Simulation summary

GGA-PBEsol predicts that SnSrBa (#62) has a shear modulus of 15 GPa and a tensile modulus of 38 GPa.
r2SCAN+rVV10 predicts that SnGe4Si (#86) has a shear modulus of 42 GPa and a tensile modulus of 104 GPa.
r2SCAN+rVV10 predicts that BiNa3O4 (#13) has a theoretical density of 5.56 g/cm³, a formation energy with respect to competing phases of -76 meV atom⁻¹ and a cohesive energy of 3.74 eV atom⁻¹.
r²SCAN gives Al2C3N6 (#167) a self-trapping energy of the hole polaron of 0.24 eV and a STH level depth of 0.85 eV.
r²SCAN gives GaSc3As4 (#215) a net spin moment of 0.00 μ_B/atom.
the study of a defect (r2SCAN+rVV10, against HSE06's band edges) gives C on the N site in BN (#186) a formation energy of the defect with the Fermi level at mid-gap, under growth conditions that favour it of 0.04 eV.
r²SCAN predicts that Ir2Ba7O13 (#1) has a theoretical density of 6.41 g/cm³, a formation energy with respect to competing phases of 54 meV atom⁻¹ and a cohesive energy of 5.22 eV atom⁻¹.
r²SCAN gives the (010) surface of PdAu2 (Immm) an E_surf of 1.32 J/m².
r²SCAN gives ZrSc4N5 (#87) a shear modulus of 174 GPa and a tensile modulus of 414 GPa.
r²SCAN gives In2Ti2HfC2 (#166) a net spin moment of 0.00 μ_B/atom.
r²SCAN gives Pt2B (#205) a cell volume per atom of 12.7 A^3/atom.
r²SCAN gives CsCl-type BePd a cell volume per atom of 11.1 A^3/atom. Measurements on it find a volume of 11.13 Å³/atom (diffraction).